Formula	Space group	System	Functional	Remark	Highest-frequency Γ mode without LO–TO splitting [1/cm]	lab value
ZrPd3	I4/mmm	-	PBEsol	without LO-TO splitting	187	-
ordered ZnSe0.5Te0.5	Pmn21	-	r2SCAN	without LO-TO splitting	213	-
γ-TiCu	-	-2.4% biaxial strain in the (100) plane	PET-OMAD-S (machine-learned potential)	without LO-TO splitting	311	-
KSbS2	C2/c	-	r2SCAN	without LO-TO splitting	335	-
Sr4SnTe5	R-3m	-	PET-MAD-S 1.6 (machine-learned potential)	without LO-TO splitting	165	-
SiP	P-3m1	+1% biaxial strain in the (0001) plane	rev-vdW-DF2	without LO-TO splitting	538	unstrained SiP (Cmc21): highest zone-centre phonon = 554 cm⁻¹ (polarised Raman)
V5Ge	Cmmm	-	r2SCAN	without LO-TO splitting	330	-
D022 TaPd3	I4/mmm	+1.5% biaxial strain in the (001) plane	EAM (force field)	without LO-TO splitting	189	-
Mg2AuZn3	R-3m	-	MACE-MPA-0 (machine-learned potential)	without LO-TO splitting	262	-
Hg2Zn4S3Se3	P3m1	+1% uniaxial strain along [0001]	r2SCAN	without LO-TO splitting	328	-
AlB2-type MgB2	P6/mmm	-	r2SCAN	without LO-TO splitting	709	-
SrCuH3	Cmc21	-	r2SCAN	without LO-TO splitting	1572	-
1T-PdSe2	P-3m1	-	HSE06	without LO-TO splitting	248	PdSe2 (orthorhombic puckered pentagonal layered, Pbca): highest zone-centre phonon = 271.5 cm⁻¹ (300 K, Raman)
Mg2CdO3	I4/mmm	-	r2SCAN	without LO-TO splitting	583	-
Pb2SnSSe2	P-3m1	-1% biaxial strain in the (10-10) plane	PBEsol	without LO-TO splitting	205	-
TaPd	P4/nmm	-	PET-OMat-S (machine-learned potential)	without LO-TO splitting	193	-
Sn3Si2Ge	Imm2	-	GFN1-xTB (tight binding)	without LO-TO splitting	394	-
BeTe	P42/mnm	-	PBEsol	without LO-TO splitting	511	BeTe (F-43m): highest zone-centre phonon = 461 cm⁻¹ (film, Raman scattering)
MoAs2	C2/m	at 10 GPa	PBEsol	without LO-TO splitting	342	-
Ag2In2Se3S	Pm	-1% uniaxial strain along [010]	r2SCAN	without LO-TO splitting	343	-
ZnPbF6	R-3	-	PBEsol	without LO-TO splitting	522	-
MnAl5	P-62m	+1% biaxial strain in the (0001) plane	PET-OMat-S (machine-learned potential)	without LO-TO splitting	405	-
Cs2HfBr6	R-3m	-	r2SCAN	without LO-TO splitting	200	-
AgIr7	P4/mmm	-1.5% biaxial strain in the (110) plane, other dimensions held	PET-OMat-S (machine-learned potential)	without LO-TO splitting	212	-